Simulation summary

Compound & Symmetry & System & Method & Remark & Result & measured \\
\hline
trigonal Ba$_{2}$PbTi$_{3}$O$_{9}$ & P3m1 & - & revPBE & doubtful: the cell and its end members may not have kept one structure & E$_{mix}$ (ref. BaTiO$_{3}$ and PbTiO$_{3}$, both R3m) 1.776 meV per atom & - \\
fcc Pt & - & (111) slab, d$_{slab}$ = 11.5 Å & PBE & - & surface energy 1.57 J m⁻² & Pt (Fm-3m): mean surface energy = 2.28 J/m² (polycrystal) \\
rhombohedral ordered AlTe$_{0.5}$Se$_{0.5}$ & R3m & two-dimensional crystal, 1 ML & r2SCAN+rVV10 & doubtful & effective mass of electrons 0.49 m0 & - \\
orthorhombic CdZn$_{3}$S$_{3}$Te & Pmm2 & - & PBE & - & calculated energy gap 0.86 eV & - \\
trigonal BAlAsSb & P3m1 & (11-20) slab, d$_{slab}$ = 7.5 Å & LDA & - & conduction band minimum below the vacuum level 4.51 eV & - \\
monoclinic HfCoNiSi$_{2}$ & C2/m & (010) slab, d$_{slab}$ = 3.7 Å & MACE-MPA-0 (machine-learned potential) & - & surface energy 2.19 J m⁻² & - \\
IrCuGe2 & Pnnm & (010) surface, 13.1 Å film & PBEsol & - & mean nearest-neighbor separation 2.451 angstrom; z$_{max}$ − z$_{min}$ of the slab's atomic positions 11.71 angstrom; minimum atomic pair distance r$_{min}$ 2.388 angstrom & - \\
willemite-II Si$_{3}$N$_{4}$ & - & neutral silicon vacancy, calculated in a cell of 28 atoms & PBEsol & - & calculated widest band gap in the vicinity of the Fermi level 3.299 eV; calculated electronic gap between occupied and empty levels 0.000 eV & undoped Si3N4 (amorphous): band gap = 5.0 eV (298 K) \\
Ga2Al4PAs5 & P3m1 & - & PBEsol & - & lattice parameter along the a axis 3.989 angstrom; c 19.52 angstrom & - \\
C15b ZrNi$_{5}$ & - & molybdenum incorporated on the zirconium sublattice, 1 of 4 replaced & PBE & doubtful & total magnetization of the cell 0.004 μ_B & - \\
orthorhombic Ni$_{2}$InSb & Pmn2$_{1}$ & - & MACE-MPA-0 (machine-learned potential) & without LO-TO splitting & ω$_{max}$(Γ) 205 1/cm & - \\
1T-PtSe$_{2}$ & - & neutral selenium self-interstitial, biaxially strained by +1.6% in the (0001) plane, cell of 27 atoms & GFN1-xTB (tight binding) & - & near-Fermi-level density of states (DOS, window half-width ≈ 0.4 eV) 0.362 states/eV per atom & - \\
rhombohedral GaInO$_{3}$ & R-3 & (0001) slab, d$_{slab}$ = 18.8 Å & PBE & - & conduction band minimum below the vacuum level 4.56 eV & - \\
hexagonal NiSe & P6$_{3}$/mmc & - & LDA & - & formation energy from the elements -0.30 eV per atom & NiSe (phase not stated): formation enthalpy = -74.9 kJ/mol (298 K) \\
tetragonal Mg$_{3}$Cu$_{2}$As$_{2}$Te & P4/mmm & neutral tellurium vacancy, 32-atom host supercell, chemical potentials taken from the elemental phases & PBEsol & - & ΔE$_{f}$ 1.99 eV & - \\
cubic MnFe & Pm-3m & (110) slab, d$_{slab}$ = 3.9 Å & PBEsol & doubtful & surface energy 2.72 J m⁻² & - \\
BaCa2S3 & P-3m1 & (11-20) surface, 8.3 Å film & HSE06@PBE & - & conduction band minimum below the vacuum level 1.63 eV & - \\
Ga5BAs6 & P31m & - & PBEsol & - & volume 21.1 A^3/atom & - \\
Li8SeS3O16 & P1 & - & PBEsol & - & volume 12.1 A^3/atom & - \\
trigonal Cd$_{6}$Te$_{5}$Se & P31m & - & PBEsol & - & hole effective mass (harmonic mean over directions) 0.122 m0 & - \\
tetragonal ordered Al$_{0.2}$Sc$_{0.8}$N & I4/m & - & PET-OMat-S (machine-learned potential) & - & formation energy from the elements -1.75 eV per atom & - \\
monoclinic ordered K$_{0.8}$Na$_{0.2}$Cl & C2/m & neutral potassium vacancy (site 2 of 2), calculated in a cell of 30 atoms & PBEsol & - & total magnetization of the cell 0.996 μ_B; maximum atom-resolved spin moment 0.117 μ_B & - \\
orthorhombic CaCu$_{2}$O$_{3}$ & Pmmn & - & MACE-MPA-0 (machine-learned potential) & - & volume 12.8 A^3/atom & - \\
orthorhombic PdSeS & Pca2$_{1}$ & (100) slab, d$_{slab}$ = 5.7 Å & PBEsol & - & calculated energy gap 0.00 eV & bulk PdSeS (alloy, Pbca): band gap = 0.65 eV \\